RuFeS4 (P2/m) by MACE-MPA-0 (machine-learned potential) (remark: without LO-TO splitting) => highest zone-center phonon 390 cm-1
NiIr (Imma) by DFT-LDA (remark: doubtful: it includes the strain energy of another functional's geometry) => energy relative to the P4/mmm order 24.07 meV/atom
Mg2TiSiO6 (#146) by GGA-PBEsol => calculated smallest direct gap 3.501 eV
Al2PBi (R-3m), +2.4% biaxial strain in the (0001) plane, other dimensions held by GGA-PBE (remark: doubtful: it includes the strain energy of another functional's geometry) => energy relative to the unstrained cell -2.079 meV/atom
CuAlTe2 (P3m1) by GGA-PBEsol => density 5.307 g/cm³, mean distance to the nearest neighbour 2.551 Å, lattice constant a 4.234 Å, lattice constant c 6.967 Å, mean distance from the Cu site to its 4 nearest neighbours 2.542 Å [lab value: CuAlTe2 (chalcopyrite, I-42d): density 5.5 g/cm³]
TiO2-II (#60), +2% isotropic strain within the (100) plane by GFN1-xTB (tight binding) (remark: doubtful) => electron effective mass 4.53 m_e [lab value: unstrained TiO2 (anatase, I41/amd): electron mass 1 m_e (smallest effective mass, slightly oxygen-deficient)]
AlTaO4 (#65), +1% isotropic strain within the (100) plane by GGA-PBE => calculated band gap 1.92 eV
TaW2N3 (#187), uniaxial [0001] strain of +1% by CHGNet 0.3.0 (machine-learned potential) => energy relative to the unstrained cell 1.184 meV/atom, uniaxial stress, positive in tension 3.432 GPa
Sr2SbH (P4/mmm) by SevenNet-l3i5 (machine-learned potential) => shear modulus (Hill average) 15.77 GPa, Young's modulus (Hill average) 40.23 GPa, elastic constant C11 45.06 GPa, elastic constant C12 20.64 GPa, elastic constant C13 19.67 GPa, elastic constant C33 60.33 GPa
InAgB2C2 (#164) by r²SCAN => density of states within about 0.2 eV of the Fermi level 0.172 states/eV per atom
CO2 (#136) by PET-OMat-S (machine-learned potential) (remark: doubtful: it relaxed to a cell whose proportions differ from the given one's by over 8%) => volume 10.8 Å³/atom [lab value: CO2 (Pa-3): volume 14.82 Å³/atom (150 K, diffraction)]
RuO2 (#136), +2% (001) biaxial strain, out-of-plane dimension fixed by GGA-PBE => density of states within about 0.2 eV of the Fermi level 0.628 states/eV per atom
NiW (#166) by PW91 => density of states within about 0.2 eV of the Fermi level 1.081 states/eV per atom, mean Fermi velocity 4.328 10⁵ m/s
WC-type NbN by DFT-LDA => volume 10.5 Å³/atom [lab value: volume 10.44 Å³/atom (diffraction)]
In6AlGaS8 (Amm2), -2.4% biaxial strain in the (010) plane by HSE06@PBE => calculated band gap 1.10 eV
TlCrO2F2 (P21/m) by PBE+U => lattice constant a 7.086 Å, lattice constant b 3.665 Å, lattice constant c 8.249 Å, β of the conventional cell 111.6 °
ilmenite MnCoO3 by PBE+U => magnetic moment 0.00 μB/atom [lab value: saturation moment per atom 0.14 μB (ilmenite, approximate, per formula unit)]
ScNbO4 (#115) by PET-OMAD-S (machine-learned potential) => volume 10.4 Å³/atom
Ru (#225) by DFT-LDA => volume 13.2 Å³/atom [lab value: Ru (P63/mmc): volume 13.55 Å³/atom (diffraction)]
Mg4Se3Te (#156), uniaxial [1-100] strain of +1.6% by HSE06@PBE => calculated band gap 2.42 eV
Pt2PdNiSi4 (#6), at p = 20 GPa by GGA-PBE => volume 13.2 Å³/atom
La2Au4AgAl (#166) by LAK (remark: doubtful: it includes the strain energy of another functional's geometry) => formation energy -0.66 eV/atom
FeCoNi2 (#25), +2.4% isotropic strain within the (100) plane by GGA-PBEsol => volume 10.8 Å³/atom
In5AlAs6 (#8) by LAK (remark: doubtful: it includes the strain energy of another functional's geometry) => formation energy -0.45 eV/atom
BaCaRu2O6 (#123), lattice fixed to that of BaPbRu2O6 by GGA-PBE => calculated band gap 0.00 eV
B13Ge2 (#166) by RPBE => volume 9.5 Å³/atom
Li3SbNi2O6 (#15), +1.5% isotropic strain within the (100) plane by PBEsol+U => magnetic moment 0.33 μB/atom
cubic SrTiO3 (Pm-3m), +3% uniaxial strain along [111] by GGA-PBE => lattice constant a 3.964 Å, density 4.898 g/cm³, mean distance to the nearest neighbour 2.139 Å, shortest distance from O to its first shell of neighbours 1.982 Å, longest distance from O to its first shell of neighbours 1.982 Å, mean transverse strain -0.673 % [lab value: unstrained SrTiO3 (Pm-3m): density 5.13 g/cm³ (specific gravity); unstrained SrTiO3 (perovskite, Pm-3m): a = 3.905 Å (298 K, cubic or pseudocubic cell)]
ReO2 (#136) by GGA-PBEsol => formation energy -1.42 eV/atom [lab value: ReO2 (phase not stated): formation enthalpy -423 kJ/mol (298 K)]
Ga4PN2Sb (#121) by PBE+D3(BJ) => bulk modulus 94 GPa
In2AlAs3 (#119), uniaxial [110] strain of -3% by r²SCAN => mean transverse strain 1.070 %
Hf2WTiO8 (#12), +1.6% (010) biaxial strain, out-of-plane dimension fixed by SCAN (remark: doubtful) => density of states within about 0.4 eV of the Fermi level 0.519 states/eV per atom